Crystal; Symmetry; System; experimental value; Functional; Remark; Atomic volume [Å3/atom]
monoclinic SrCaAgMg; Pm, no. 6; -; -; r²SCAN; -; 33
monoclinic FeCoPd4Pt10; C2/m, no. 12; -; -; r²SCAN; -; 15
SiO2; P212121; -; volume 15.57 Å³/atom (diffraction); PBEsol; -; 15
Y3Ga2SnGe; Cm; -; -; r²SCAN+SOC; -; 23
orthorhombic Mo3Pt5; Pmm2, no. 25; [100] axis strained uniaxially by +1.2%; -; PBEsol; -; 15
rhombohedral Al7P2As3Bi2; R3m, no. 160; under biaxial strain of +0.8% in the (0001) plane; -; PBEsol; -; 25
orthorhombic Y3NbO7; Cmcm, no. 63; -; -; PBEsol; -; 13
cubic Sr2UCdO6; Fm-3m, no. 225; -; -; MACE-MPA-0 (machine-learned potential); -; 16
rhombohedral Rb5CuAs2; R-3m, no. 166; -; -; r²SCAN; -; 35
rhombohedral Ti7Mo6; R-3m, no. 166; -; -; r²SCAN; -; 17
Nb3In; Pm-3n; -1% biaxial strain in the (001) plane; unstrained Nb3In (Pm-3n): volume 18.64 Å³/atom (diffraction); r²SCAN; -; 19
Hf2C3; Cmcm; -; -; PET-OMat-S (machine-learned potential); -; 12
monoclinic Au6In2Ge; C2/m, no. 12; -; -; HSE06; -; 19
tetragonal TiAu4Zn3; P4/mmm, no. 123; -; -; PBEsol; -; 16
Pb2SiO4; Pnma; -; Pb2SiO4 (C2): volume 16.01 Å³/atom (diffraction); r²SCAN; -; 15
orthorhombic SnGaBO4; Pnma, no. 62; -; -; MACE-MPA-0 (machine-learned potential); -; 13
monoclinic Ta2Hf5; C2/m, no. 12; -; -; mBEEF; -; 20
Ba2NCl; R-3m; -; -; r²SCAN; -; 28
tetragonal PbSn2Mg2Te5; I4mm, no. 107; -; -; PBEsol; -; 30
cubic perovskite TlCaF3; -; -; -; HSE06; doubtful: two programs disagree under PBEsol; 18
NiAs-type vanadium monosulfide; -; pressurized to 10 GPa; VS (P63/mmc) at ambient pressure: volume 14.21 Å³/atom (diffraction); r²SCAN; -; 13
orthorhombic AlMo5; Cmmm, no. 65; under biaxial strain of +0.75% in the (010) plane; -; EAM (force field); -; 16
tetragonal Al4BP5; I-4m2, no. 119; -; -; PBEsol; -; 19
monoclinic C16H28N2S2Zn; C2, no. 5; -; -; rVV10; -; 9